formula, space group, case, experiment, method, remark, result
TiAl (titanium aluminide), "P-6m2, #187", -, -, DFT (PBEsol), -, average DOS within approximately ±0.4 eV of the Fermi level 1.096 states/eV per atom
Sb2S3 (antimony sulfide), "Pnma, #62", -, "band gap 1.7 eV (orthorhombic, 300 K)", PBE+D3(BJ), -, theoretical band gap E_g 1.20 eV
RuCuAl4, "I422, #97", -, -, PET-MAD-S 1.6 (machine-learned potential), -, lowest optical phonon frequency at Γ (imaginary shown as negative) 130.9 cm-1
M'-type yttrium tantalate, -, "neutral vacant yttrium site, 24-atom cell", -, rev-vdW-DF2, -, net μ_spin per cell 3.001 μB; maximum local spin moment 0.425 μB
ordered Al0.2Ga0.8As0.2Sb0.8, "Cm, #8", -, -, PET-OMAD-S (machine-learned potential), -, bulk elastic modulus 51 GPa
FeAs2 (iron diarsenide), "Pnnm, #58", -, volume 15.24 Å³/atom (diffraction), r2SCAN meta-GGA, -, average volume per atom 15.0 Å³ per atom
ordered W0.25Mo0.75S1.5Se0.5, "P-6m2, #187", -, -, PBE+D3(BJ), -, lattice constant a 3.181 Å; c 24.48 Å
ordered Ta0.5Nb0.5N, "Pmm2, #25", "neutral vacant tantalum site, 32-atom cell, from the pure elements", -, MACE-MPA-0 (machine-learned potential), -, E_form 2.18 eV
ordered Mg0.5Zn0.5Se, "R3m, #160", "neutral vacant selenium site (next to 3 Mg and 1 Zn), 28-atom cell, from the pure elements", -, DFT (PBEsol), -, E_form 3.48 eV
NiPt(11-20) surface, "R-3m, #166", 8.0 Å film, -, DFT-LDA, -, average DOS within approximately ±0.2 eV of the Fermi level 1.807 states/eV per atom; degree of spin polarisation around E_F -55.57 %; maximum local spin moment 0.890 μB
InGaAlAs3, "P6_3mc, #186", -, -, PBEsol+D3(BJ), doubtful: the gap is so narrow that the bands may be crossed or inverted, theoretical E_g^dir 0.118 eV
TiVGeSi3, "C2, #5", -, -, PET-OMAD-S (machine-learned potential), -, lowest optical phonon frequency at Γ (imaginary shown as negative) 160.7 cm-1
rutile germania(101) surface, -, 4.8 Å film, -, rigid-ion Morse (force field), -, E_surf 2.00 J m⁻²
HfSn3O8, "P2/m, #10", "substitutional nitrogen impurity at the oxygen site (site 3 of 4), 12.5% N", -, DFT-LDA, -, net μ_spin per cell 1 μB; maximum local spin moment 0.573 μB
Y2Cl3 (yttrium sesquichloride), "C2/m, #12", -, -, DFT (PBE), -, shortest nearest-neighbor distance 2.719 Å
2H-aluminium phosphide, -, "neutral vacant aluminum site, 48-atom cell", -, r2SCAN+D3(BJ)-ATM, -, maximum local spin moment 0.312 μB
HgCd2S2Se, "P3m1, #156", "substitutional copper impurity at the cadmium site (next to 1 S and 3 Se), 1 in 8", -, DFT (PBE), -, substitution energy E_sub 1.55 eV
ordered Cd0.5Zn0.5Al2O4, "F-43m, #216", "neutral vacant oxygen site (next to 3 Al and 1 Zn), 28-atom cell", -, PBE0@PBE, -, theoretical largest eigenvalue gap in the neighborhood of the Fermi level 3.739 eV; theoretical ε(lowest unoccupied) − ε(highest occupied) 3.739 eV
MgZn2O3(010) surface, "Imm2, #44", 19.4 Å film, -, DFT (PBEsol), -, E_surf 1.07 J m⁻²
TiGeO4(010) surface, "Cmmm, #65", 12.9 Å film, -, HSE06 hybrid DFT, -, E_vac − E_CBM 5.98 eV
TiPt3SSe7, "P3m1, #156", -, -, PBE+D3(BJ), -, lattice constant a 3.698 Å; c 20.40 Å
Ta2O5 (tantala), "Cmmm, #65", "substitutional tin impurity at the tantalum site, 1 in 8", -, DFT (PBEsol), -, lattice constant a 3.861 Å; b lattice parameter 13.08 Å; c 3.876 Å; average bond length at the dopant site (6 nearest neighbors) 2.054 Å; relative change in mean atomic volume 1.162 %
pyrite-type palladium diselenide(110) surface, -, 8.8 Å film, -, DFT (PBE), -, E_surf 0.47 J m⁻²
Ge4Bi3SbTe10, "Pm, #6", -, -, DFT (PBE), "doubtful: the k-points may have missed a band edge, or a crossing of bands", m_e* 0.22 m_e